Calculated properties

crystal, symmetry, system, theory, remark, result, experiment
rhombohedral Ba3Ru2O8, "R-3m, No. 166", -, DFT (r2SCAN), -, density ρ 5.728 g/cm^3; mean nearest-neighbor separation 2.011 Å; a-axis lattice constant 5.858 Å; c lattice constant 21.72 Å; mean nearest-neighbour (NN) distance of ruthenium for a coordination number of 4 1.826 Å, -
tetragonal RhNiCu6, "P4/mmm, No. 123", "Ag-on-Cu substitution (next to 8 Cu and 4 Rh), 1 in 24", DFT (LDA), -, N(E) within ~0.4 eV of E_F 0.781 states/eV per atom, -
monoclinic CaCu12, "C2/m, No. 12", "neutral interstitial C, 26-atom cell", DFT (r2SCAN), -, N(E) within ~0.4 eV of E_F 0.326 states/eV per atom, -
BaCaAu2, P4/mmm, "Sr substituting for Ca, 1 in 8", MS-PBEl, -, N(E) within ~0.4 eV of E_F 0.647 states/eV per atom, -
cubic CeSb (cerium antimonide), "Fm-3m, No. 225", -, MACE-MPA-0 (machine-learned potential), -, heat of formation -1.04 eV atom⁻¹, "formation enthalpy = -253 kJ/mol (powder, 300 K, calorimetry)"
orthorhombic In3Ag5, "Amm2, No. 38", -, DFT (LDA), -, mean atomic volume 17.9 Å³/atom, -
monoclinic Hf2SnSe6, "C2/m, No. 12", "ultrathin sheet, 2 layers", optB86b-vdW, -, CBM depth below vacuum 5.53 eV, -
orthorhombic Co3B2O6, "Pnnm, No. 58", "Ga-on-Co substitution (site 2 of 2), 1 in 12", DFT-PBEsol, not the ground state, cell spin magnetic moment 32 μB; highest spin magnetic moment among all atomic sites 2.558 μB, -
CuAu-type copper indium sulfide, -, "Ti-on-In substitution, 1 in 8", DFT-PBEsol, -, cell spin magnetic moment 0.926 μB; highest spin magnetic moment among all atomic sites 0.615 μB, -
orthorhombic TiBr2I, "Amm2, No. 38", "neutral interstitial O, 32-atom cell", r²SCAN+D3(BJ), -, largest displacement of a host atom 1.370 Å, -
tetragonal YMnCrSi2, "I-4m2, No. 119", "Cu-on-Mn substitution, 1 in 5", DFT-PBEsol, -, N(E) within ~0.4 eV of E_F 0.780 states/eV per atom; spin polarization near E_F -1.14 %; cell spin magnetic moment 1.674 μB; highest spin magnetic moment among all atomic sites 2.055 μB, -
stannite-type Cu2CdSnTe4, -, "Mo-on-Cd substitution, 1 in 4", hybrid DFT (HSE06), -, highest spin magnetic moment among all atomic sites 1.820 μB, -